DFT results

Compound; Symmetry; System; experimental value; Functional; Remark; Theoretical energy band gap [eV]
ZrAuZn2; Fm-3m; -; -; DFT (PBEsol); -; 0.00
Ag8 F6 S1; R-3; +1% biaxial strain in the (10-10) plane; -; HSE06 hybrid DFT; -; 1.11
As2 Ca1 Ni1 V1; I-4m2; -; -; HSE06 hybrid DFT; -; 0.00
Au3 Ru1; P-6m2; -; -; AM05; -; 0.00
Ir1 Ni1; Pm-3m; on the lattice of IrAl; -; HSE12; -; 0.00
As2 Mo1; C2/m; at 20 GPa; As2 Mo1 (C2/m) at ambient pressure: band gap = 0 eV (a metal, no gap); vdW-DF2; -; 0.00
Al3 Ga1 In1 Sb5; Imm2; -; -; HSE06 hybrid DFT; -; 1.29
Al2 Co3 Mo3; R32; at 4 GPa; -; r2SCAN meta-GGA; -; 0.00
NiWO4; P2/c; +0.75% biaxial strain in the (010) plane; unstrained NiWO4 (monoclinic wolframite, P2/c): band gap = 3.0 eV (powder, 300 K, optical absorption); r2SCAN meta-GGA; not the ground state; 1.70
Co1 In1 Mn2; P4mm; -; -; PBEsol+SOC; -; 0.00
Mo1 Nb1 Si1 Ti1; P4mm; -; -; PBEsol+DMFT; -; 0.00
Mg3 O4 Zn1; C2/m; -; -; r2SCAN meta-GGA; -; 4.07
Al1 As1 H1 Na1; P63mc; +2% uniaxial strain along [11-20]; -; HSE06 hybrid DFT; -; 2.61
O; P42/mnm; at 1.5 GPa; -; QSGW; -; 9.09
Ir1 Li1 Se2; R-3m; -; -; HSE06 hybrid DFT; -; 1.74
AgCuAl2O4; P-6m2; -2.4% biaxial strain in the (0001) plane; -; LDA+U; -; 2.00
Y2SiS; R-3m; -; -; DFT (PBEsol); -; 0.00
Ta2Rh3Au; Pm; -; -; HSE06 hybrid DFT; -; 0.00
Ba2 O7 Sb2; Imma; on the lattice of Sr2Sb2O7; -; DD-RSH-CAM; -; 5.06
Se; C2/m; -; Se (grey selenium): band gap = 1.8 eV (300 K); LC-ωPBE; -; 4.76
C3 N1 Ti3 V1; Amm2; -; -; r2SCAN meta-GGA; -; 0.00
CuAu-ordered CuGaS2; P-4m2; -; CuGaS2 (chalcopyrite, I-42d): band gap = 2.4 eV (direct); M11; -; 6.69
Bi1 Na1 O6 Sc2; R3; at 16 GPa; -; revPBE0+SOC; -; 4.67
Bi1 Ca1 Mg2 N1; P4/mmm; on the lattice of CaMg2NSb; -; DFT-LDA; -; 0.00